Calculated properties

Task: estimate the TPSS result for BaSr2CaS4 in Cmmm (biaxially strained by -3% in the (001) plane, cell otherwise fixed).
Answer: calculated Eg^dir 2.213 eV

Task: estimate the r2SCAN result for MgZr3O in Cmcm.
Answer: calculated energy band gap 0.00 eV

Q: What does PBEsol give for SrPbO2 in P-3m1?
A: The calculated energy band gap is 0.89 eV.

Task: estimate the HSE06 result for IrCo in Pm-3m (remark: not the ground state).
Answer: second-order elastic constant C44 181.6 GPa, maximum atom-resolved spin moment 2.430 Bohr magnetons, VRH Poisson's ratio 0.300, longitudinal wave speed cL in a polycrystal 5.140 km s⁻¹, transverse elastic wave velocity in the polycrystal 2.745 km s⁻¹ and θD from the mean sound velocity 385.3 K

Task: estimate the PET-OMat-S (machine-learned potential) result for NbB3 in R-3m (remark: without LO-TO splitting).
Answer: maximum zone-center phonon frequency (no LO-TO splitting) 864 cm-1

Task: estimate the PBEsol result for Sc3WHf3N8 in R-3m.
Answer: mean density of states in a window of roughly ±0.4 eV centred on EF 0.282 states/eV per atom

Task: estimate the PBE0 result for Mg2SiS4 in P-3m1.
Answer: calculated energy band gap 4.09 eV

Q: What does PET-OMAD-S (machine-learned potential) give for MgCdHg2Se4 in P3m1?
A: The atomic volume is 28.0 Å^3/atom.

Task: estimate the LDA result for MoReIrGe in F-43m.
Answer: mean density of states in a window of roughly ±0.2 eV centred on EF 1.071 states/eV per atom, average electron speed at the Fermi level 2.809 10⁵ m/s, modulus of rigidity (Hill average) 11.61 GPa, Young's modulus (Voigt–Reuss–Hill average) 34.36 GPa, second-order elastic constant C11 295.8 GPa and second-order elastic constant C12 289.5 GPa

Task: estimate the PET-OMAD-S (machine-learned potential) result for Ni3Ti-type TiPt3 (+1% (0001) biaxial strain).
Answer: atomic volume 15.0 Å^3/atom
When unstrained TiPt3 (P-3m1) is measured, the volume is 14.61 Å³/atom (diffraction).

Q: What does PBEsol give for FeCo4Pd2Pt3 in Pmm2?
A: The atomic volume is 12.9 Å^3/atom.

Task: estimate the HSE06 result for AgAlHfSe4 in I-4.
Answer: ΔHf -0.94 eV atom⁻¹